r2SCAN predicts that ordered Rb0.5Li0.5Br (space group P4/nmm) has a volume of 31 Å³/atom. In the lab, Rb0.5Li0.5Br (Cmcm) shows a volume of 31.56 Å³/atom (diffraction).
optB88-vdW predicts that SnWS4 (space group Cm) has a computed band gap of 0.0 eV.
PET-OMat-S (machine-learned potential) predicts that BeCdSn2SbAs3 (space group Cm) has an energy of formation of -0.1 eV/atom.
PBEsol predicts that PbB2ZrO6 (space group R-3) has an energy of formation of -2.5 eV/atom.